Simulation summary

1. Ru2PtNi(110) (space group P4mm), film thickness 3.8 Å: PBE computed band gap 0.0 eV
2. CuAu-ordered InGaP2: HSE06@PBE computed band gap 1.7 eV; vs experiment: Ga0.5In0.5P (alloy, F-43m): band gap = 1.9 eV (298 K, direct, random alloy (disordered Ga/In))
3. Fe3Ge (space group Pm-3m): LDA computed band gap 0.0 eV
4. GeSiO4 (space group Pc): PBEsol computed band gap 4.6 eV
5. LiSrN (space group P42/mmc): HSEsol computed band gap 1.1 eV
6. ferroelectric lithium tantalate(11-20) (space group R3c), film thickness 7.7 Å: PBE computed band gap 3.2 eV; vs experiment: bulk LiTaO3 (R3c): band gap = 4.7 eV
7. K2NaCl3(11-20) (space group P-3m1), film thickness 8.6 Å: HSE06@PBE computed band gap 5.6 eV
8. CdO (space group F-43m), (110) surface, 5.4 Å film: r2SCAN computed band gap 1.0 eV; vs experiment: bulk CdO (Fm-3m): optical gap = 2.2 eV
9. orthorhombic PtSi (space group Pnma): PBEsol computed band gap 0.0 eV; vs experiment: band gap = 0 eV (B31, a metal, no gap)
10. K2HN (space group R3m): HSE06 computed band gap 1.5 eV
11. CuPt-ordered GaAlAs2 (space group R3m), (11-20) surface, 6.1 Å film: HSE06@PBE computed band gap 0.9 eV
12. CdZn4Se5(100) (space group I-4m2), film thickness 6.1 Å: PBEsol computed band gap 1.7 eV; vs experiment: Cd0.2Zn0.8Se (alloy, zincblende, F-43m): band gap = 2.37 eV (film, 300 K, spectroscopic ellipsometry)
13. SrCaO2 (space group P-6m2), (11-20) surface, 3.4 Å film: PBE computed band gap 0.9 eV
14. CuZnO2 (space group Pmma): r²SCAN+D3(BJ)-ATM computed band gap 0.0 eV
15. GaIn2N3 (space group P-3m1): HSE06@PBE computed band gap 1.4 eV
16. Y2Sc2AlInN6 (space group P2/m): r²SCAN0 computed band gap 2.9 eV
17. HfTaZr6Si8 (space group Pm): r2SCAN computed band gap 0.0 eV
18. CdHgZnTe3(010) (space group Imm2), film thickness 4.5 Å: r2SCAN computed band gap 1.8 eV
19. Mg2Si (space group Fm-3m), (110) surface, 4.5 Å film: HSE06 computed band gap 1.1 eV; vs experiment: bulk Mg2Si (antifluorite, Fm-3m): band gap = 0.78 eV
20. wurtzite lithium chloride: PBEsol computed band gap 5.7 eV; vs experiment: LiCl (rock-salt, Fm-3m): band gap = 9.5 eV (approximate)
21. Rb4PtPdC4 (space group P-3m1), (11-20) surface, 8.0 Å film: PBEsol computed band gap 0.8 eV
22. SnSSe(110) (space group Imma), film thickness 10.6 Å: HSE06@PBE computed band gap 1.4 eV; vs experiment: SnSSe (alloy, P-3m1): band gap = 1.59 eV (nanostructure, diffuse reflectance)
23. B2 RuAl (space group Pm-3m), (110) surface, 6.4 Å film: r²SCAN+D3(BJ)+SOC computed band gap 0.0 eV; vs experiment: bulk RuAl (Pm-3m): band gap = 0 eV (metallic, no gap)
24. hexagonal close-packed zirconium: PBEsol computed band gap 0.0 eV; vs experiment: band gap = 0 eV (a metal, no gap)
25. Ge2Sb2Te5 (GST-225) (space group Cm), (010)-oriented surface, film thickness 12.0 Å: optB88-vdW computed band gap 0.3 eV; vs experiment: bulk Ge2Sb2Te5 (hexagonal): optical gap = 0.5 eV (indirect, r = 2, approximate, Tauc plot)
26. YSc2In2N5(100) (space group C2/m), film thickness 4.7 Å: PBE computed band gap 0.0 eV
27. Tl2TiF6 (space group P-3m1), (11-20) surface, 11.8 Å film: PBEsol+U computed band gap 4.0 eV
28. HfSiO4 (space group F-43m), (110) surface, 8.7 Å film: PBE0@PBE computed band gap 3.3 eV; vs experiment: bulk HfSiO4 (amorphous): band gap = 6.0 eV
29. Ga2PAs (space group Pmc21): B3LYP computed band gap 2.2 eV; vs experiment: Ga2PAs (alloy, F-43m): band gap = 2.0 eV (300 K)
30. InGa4As5(100) (space group Imm2), film thickness 6.2 Å: PBE computed band gap 0.4 eV; vs experiment: Ga0.8In0.2As (alloy, F-43m): band gap = 1.13 eV (film, 300 K, direct, epitaxial single crystal on (100) GaAs, n = 1e17 to 1e18 cm-3, electroreflectance)
31. GaN (gallium(III) nitride) (space group R-3m): HSE06@PBE computed band gap 1.7 eV; vs experiment: GaN (wurtzite, P63mc): band gap = 3.44 eV (300 K)
32. Hf2Zr3N5 (space group C2/m): PBEsol computed band gap 0.0 eV